Simulation summary

PET-OMAD-S (machine-learned potential) gives a neutral Ga vacancy defect (v(Ga)) in HfZnGa2 (P4/mmm) (32-atom cell, from the pure elements) a formation energy of 1.15 eV.
PET-OMAD-S (machine-learned potential) gives Lu2C3N6 (R32) a volume of 14.7 Å³ per atom. As measured, it has a volume of 15.16 Å³/atom (293 K, diffraction).
DFT-r2SCAN predicts that Ti replacing Ta (Ti(Ta)) in LaLu2TaO7 (Cmcm) (1 in 4) has a lattice constant a of 7.429 Å, a lattice constant b of 10.43 Å, a lattice constant c of 7.507 Å, a mean distance from the doped site to its 6 nearest neighbours of 1.973 Å and a change in volume per atom of -0.937 %.
PET-OMAD-S (machine-learned potential) gives TiZr3Pd2 (P4mm) an elastic constant C44 of 65.87 GPa, a Poisson's ratio (Hill average) of 0.387, a longitudinal speed of sound in a polycrystal of 4.568 km/s, a transverse speed of sound in a polycrystal of 1.964 km/s and an elastic Debye temperature of 249.9 K.
DFT-r2SCAN predicts that In replacing Sn (In(Sn)) (site 1 of 3) in HfSn3O8 (Cm) (1 in 9) has a substitution energy of 2.33 eV.
SevenNet-l3i5 (machine-learned potential) predicts that Ta5V3Mo4Os4 (P-43m) has a bulk modulus of 236 GPa.
DFT-r2SCAN predicts that ordered Hf2.5Ti0.5Si2 (P4/m) has a volume of 17.5 Å³ per atom.
DFT-HSE06 gives Sb substituting for Te (next to 3 Ga) in a sheet of In2Ga4Te3S3 (1 in 9) a calculated widest gap near the Fermi level of 1.652 eV and a calculated gap between filled and empty levels of 0.000 eV.
DFT-r2SCAN predicts that the Ir3Rh3Pt(0001) surface (R-3) (8.8 Å film) has a surface energy of 2.25 J/m².
DFT-PBEsol predicts that a neutral N vacancy defect (v(N)) (next to 4 Hf and 2 Ti) in ordered Hf1.5Ti0.5N (Amm2) (24-atom cell, from the pure elements) has a formation energy of 4.44 eV.
DFT-r2SCAN predicts that the Pt5Cu(100) surface (C2/m) (17.4 Å film) has a calculated band gap of 0.00 eV.
DFT (LDA) predicts that Pd2Se3 (R-3c) has a density of states within about 0.4 eV of the Fermi level of 0.499 states/eV per atom.
DFT-PBEsol gives ScTa4Fe5 (P4/mmm) a density of states within about 0.2 eV of the Fermi level of 0.729 states/eV per atom, a spin polarisation near the Fermi level of 67.26 %, a shear modulus (Hill average) of 79.38 GPa, a Young's modulus (Hill average) of 211.2 GPa, an elastic constant C11 of 344.3 GPa and an elastic constant C12 of 142.8 GPa.
r2SCAN+rVV10 predicts that MnPt4PdAs (P4/mmm) has a density of states within about 0.4 eV of the Fermi level of 0.369 states/eV per atom, a spin polarisation near the Fermi level of 23.84 % and a largest spin moment on one atom of 4.261 μB.
DFT (LDA) gives Au substituting for Cu in Sc3Cu3SiGe2 (P31m) (1 in 9) a density of states within about 0.4 eV of the Fermi level of 0.261 states/eV per atom.
DFT-PBEsol gives the LuO2(010) surface (C2/m) (5.3 Å film) a surface energy of 1.57 J/m².
r2SCAN+SOC gives the ScHf4Zn5(110) surface (P4/mmm) (9.2 Å film) a work function of 4.20 eV.
DFT-HSE06 gives Ba2SrTaO6 (P21/c) a density of states within about 0.4 eV of the Fermi level of 0.618 states/eV per atom.
DFT (LDA) predicts that the Ni2CuSn4(10-11) surface (R-3m) (10.7 Å film) (remark: doubtful: it includes the strain energy of another functional's geometry) has a surface energy of 1.02 J/m².
SevenNet-0 (machine-learned potential) gives Ba3Ta2TiO9 (P-3m1) a transverse speed of sound in a polycrystal of 3.215 km/s and an elastic Debye temperature of 443.6 K.
rev-vdW-DF2 gives the (110) surface of ScRh4 (I4/m) (8.6 Å film) a density of states within about 0.2 eV of the Fermi level of 1.577 states/eV per atom.
DFT-r2SCAN predicts that Mo4Cr3 (I4/mmm) has a volume of 13.9 Å³ per atom.
r2SCAN+SOC gives the TaRh2(001) surface (I41/amd) (12.0 Å film) a work function of 4.80 eV.
r2SCAN-L gives Pb replacing Sn (Pb(Sn)) in CuSbSnS4 (Imma) (1 in 4) (remark: doubtful: it includes the strain energy of another functional's geometry) a substitution energy of 0.35 eV.
DFT-PBEsol predicts that ordered Ga0.4Al0.6P0.2As0.8 (Imm2) has an electron effective mass of 0.13 electron masses.
mBEEF gives the (010) surface of Ir2S3 (Pbcn) (12.0 Å film) an ionization energy of 5.66 eV.
DFT-HSE06 predicts that ordered Cs0.25Rb0.75SrSb (I4mm) has a transverse speed of sound in a polycrystal of 1.388 km/s and an elastic Debye temperature of 128.3 K.
DFT-HSE06 gives Sb replacing B (Sb(B)) in wurtzite BP (P63mc) (1 in 36) (remark: doubtful: it includes the strain energy of another functional's geometry) a substitution energy of 7.40 eV.
DFT-r2SCAN predicts that a neutral Sr vacancy defect (v(Sr)) in ordered SrCu2As0.5Sb1.5 (P-4m2) (30-atom cell, from the pure elements) has a formation energy of 3.60 eV.
HSE03 gives C replacing O (C(O)) (next to 2 Ta) in Sr2TaNb4O9 (P4/mmm) (1 in 18) a density of states within about 0.4 eV of the Fermi level of 0.132 states/eV per atom.
DFT-r2SCAN gives Zr2Pd2InSb (I-42d) a lattice constant a of 6.352 Å and a lattice constant c of 12.75 Å.
DFT-r2SCAN predicts that YTaN2O (Pmc21) has a volume of 13.0 Å³ per atom.